[PBEsol] Sc2Au3Ag [P4mm]: E_f = -0.74 eV/atom
[PBEsol] orthorhombic Re2TaTi [Pmmm]: νH = 0.315, polycrystalline longitudinal sound velocity = 5.125 km s⁻¹, polycrystalline transverse sound velocity = 2.662 km s⁻¹, Debye temperature from elastic constants = 357.1 K
[PBEsol] tetragonal CuKI2 [I-42d] (remark: doubtful: it relaxed to a cell whose proportions differ from the given one's by over 8%): E_f = -0.90 eV/atom
[rVV10] monoclinic ordered SnS1.5Se0.5 [C2/m]: lowest q = 0 optical phonon frequency ν_opt (minus sign if imaginary) = 41.06 cm⁻¹
[PBEsol] beta-yttrium disilicate [C2/m]: volume per atom = 12.9 Å³ per atom [measured: volume = 12.91 Å³/atom (100 K, diffraction)]
[PBEsol] trigonal ordered W1.5Mo0.5SiC3 [P3m1]: volume per atom = 11.8 Å³ per atom
[PBEsol+DMFT] orthorhombic NbTaCN [Pmm2]: calculated energy band gap = 0.00 eV
[r²SCAN] orthorhombic W2MoN6 [C222]: lowest q = 0 optical phonon frequency ν_opt (minus sign if imaginary) = 24.14 cm⁻¹